Simulation summary

Q: What does r2SCAN+U give for Mn$_4$Nb$_2$O$_9$ (No. 165)?
A: The incompressibility is 155 GPa.
In the lab, it shows a bulk modulus of 145.9 GPa (powder, high-pressure synchrotron XRD).